Calculations on C10H10F6IN2P (C2/m) (-1% biaxial strain in the (100) plane) with CAM-B3LYP yield a calculated direct band gap of 7.788 eV.

Calculations on CO2 (P42/mnm) (at 1 GPa) with GW (G0W0 from r²SCAN) yield a calculated direct band gap of 11.27 eV.

Calculations on C6H5BrN2 (P-1, triclinic) with HISS+SOC yield a calculated direct band gap of 3.390 eV.

With HSE, we obtain for 2H-WSe2 ([11-20]–[1-100] shear strain: +3.38%) a calculated direct band gap of 1.925 eV. In the lab, WSe2 (P63/mmc) shows a smallest direct gap of 1.69 eV (as the energy of the A exciton, extrapolated to 0 K, by reflectance contrast spectroscopy, on a flake 20 nm thick).

With SG4, we obtain for In2AlBN4 (R3m) a calculated direct band gap of 0.504 eV.

With evGW@r²SCAN, we obtain for HfTiS3Se (Cm) (+3.6% shear strain between [001] and [010]) a calculated direct band gap of 1.319 eV.

With HSE, we obtain for KLuO2 (P63/mmc) (at 10 GPa) a calculated direct band gap of 6.053 eV.

Calculations on Pb4MgSe5 (R-3m, rhombohedral) with HSE yield a calculated direct band gap of 0.861 eV.

Calculations on InBr (Fm-3m, cubic) with HSE yield a calculated direct band gap of 1.933 eV. In the lab, InBr (Cmcm) shows a smallest direct gap of 2.33 eV (2 K, polarised reflection).

Calculations on SnIn2MgO6 (P-3m1, trigonal) (cell parameters taken from MgGa2SnO6) with GW (G0W0 from HSE06) yield a calculated direct band gap of 3.099 eV and a median of the optical transition energies of 11.13 eV.

Calculations on Ca2CdAsBi (Cmc21, orthorhombic) with HSE yield a calculated direct band gap of 0.842 eV.

Calculations on CuC2N3 (Cmcm, orthorhombic) (+1% [001] uniaxial strain) with HSE06+D3 yield a calculated direct band gap of 4.115 eV.

With SOGGA11-X, we obtain for ordered FrNa0.5Li0.5S (P-4m2, tetragonal) a calculated direct band gap of 5.004 eV.

Calculations on Ca2TeCl2 (P-3m1, trigonal) with DD-r²SCANH yield a calculated direct band gap of 4.836 eV.

With PBE0+SOC, we obtain for C4H4TlI3N2 (P-1, triclinic) (+1.5% [010] uniaxial strain) a calculated direct band gap of 3.451 eV.

With DD-r²SCANH+SOC, we obtain for CsRbK2Pt2Te4 (C2) a calculated direct band gap of 2.373 eV.

Calculations on BaSe2Mo2O11 (Cmc21, orthorhombic) (under biaxial strain of +0.75% in the (010) plane) with HSE06@PBE yield a calculated direct band gap of 4.288 eV.

With DSH+SOC, we obtain for Zn3Hg2MgTe6 (Pmm2, orthorhombic) (P = 1 GPa) a calculated direct band gap of 1.471 eV.

Calculations on scheelite-type VScO4 with DSH yield a calculated direct band gap of 4.957 eV. As measured, VScO4 (I41/amd) has an optical gap of 3.49 eV (77 K, lowest band of the luminescence excitation spectrum).

With rev-vdW-DF2, we obtain for Pt2ZrSe6 (C2/m, monoclinic) (under biaxial strain of -1.2% in the (001) plane) a calculated direct band gap of 0.463 eV.

With BEEF-vdW, we obtain for C13H17Cl2N5O2Pt (P-1, triclinic) a calculated direct band gap of 1.530 eV.

Calculations on LuLaCl2Br4 (C2, monoclinic) with optB88-vdW yield a calculated direct band gap of 3.354 eV.

Calculations on ZnHgMgSe3 (P63mc, hexagonal) (P = 6 GPa) with vdW-DF-cx yield a calculated direct band gap of 0.459 eV.

Calculations on AlBN2 (P3m1, trigonal) with HSEsol yield a calculated direct band gap of 3.314 eV.